The (010) surface of SnSiO4 (Cmmm) (6.4 Å film) was studied in DFT-PBEsol, where its ionization potential (IP) equals 7.6 eV.

ordered Mg0.5Zn0.5O (P3m1, no. 156) was studied in DFT-PBEsol, where its length of lattice vector a equals 3.264 Å, its c-axis length equals 10.29 Å, its density equals 4.258 g/cm3, its mean distance to the closest neighbouring atom equals 1.973 Å and its shortest interatomic distance equals 1.962 Å.

Within SCAN, the (110) surface of HfZrC2 (P4/mmm) (9.4 Å film) is found to have a DOS near EF (about ±0.2 eV) of 0.133 states/eV per atom.

Within HSE06@PBE, a sheet of CdCaBr4 (P2/m, no. 10) (2-layer stack) is found to have an ionization potential (IP) of 8.1 eV.

The (0001) surface plane of CrSr3N3 (P63/m, no. 176) (slab thickness = 7.8 Å) was studied in DFT-r2SCAN, where its mean distance to the closest neighbouring atom equals 2.121 Å, its slab thickness d between the centres of the outermost atoms equals 5.167 Å and its shortest interatomic distance equals 1.729 Å.

The (010) surface plane of orthorhombic dicadmium stannate (slab thickness = 14.9 Å) was studied in DFT-PBEsol, where its ionization potential (IP) equals 5.9 eV.

Experimentally, ZnS (F-43m) has a volume of 19.09 Å³/atom (diffraction). zinc-blende ZnS (F-43m) was studied in PET-OMAD-S (machine-learned potential), where its volume equals 19 Å^3/atom.

The (11-20) surface plane of SnPbSb2 (R3m, no. 160) (slab thickness = 4.1 Å) was studied in DFT (LDA), where its mean distance to the closest neighbouring atom equals 2.986 Å, its slab thickness d between the centres of the outermost atoms equals 2.787 Å and its shortest interatomic distance equals 2.787 Å.

The (11-20) surface of CdZnPF (P-6m2) (8.1 Å film) was studied in revPBE, where its EA equals 3.9 eV.

Within optB86b-vdW, the (11-20) surface plane of LuCsS2 (R-3m, no. 166) (slab thickness = 7.9 Å) (remark: doubtful: it includes the strain energy of another functional's geometry) is found to have a surface energy σ of 0.6 J m-2.

Within PET-MAD-S 1.6 (machine-learned potential), the (010) surface plane of PbSr (Cmcm, no. 63) (slab thickness = 18.3 Å) is found to have a surface energy σ of 0.3 J m-2.

Within HSE06@PBE, the (11-20) surface plane of AgNaClBr (R3m, no. 160) (slab thickness = 4.1 Å) is found to have a calculated minimum direct band gap of 3.986 eV.

Within PET-OMAD-S (machine-learned potential), Mo6C5 (C2/m, no. 12) (remark: without LO-TO splitting) is found to have a top zone-centre optical mode of 718 cm^-1.

Within DFT (LDA), the (010) surface plane of Al5P2As2Sb (Imm2, no. 44) (slab thickness = 4.0 Å) is found to have an EA of 3.8 eV.

Within DFT-PBE, Ti3CN2 (P-3m1, no. 164) is found to have an E_form of -1.5 eV/atom.

NiTc3 (Pm-3m, no. 221) was studied in MACE-MPA-0 (machine-learned potential), where its bulk modulus B equals 310 GPa.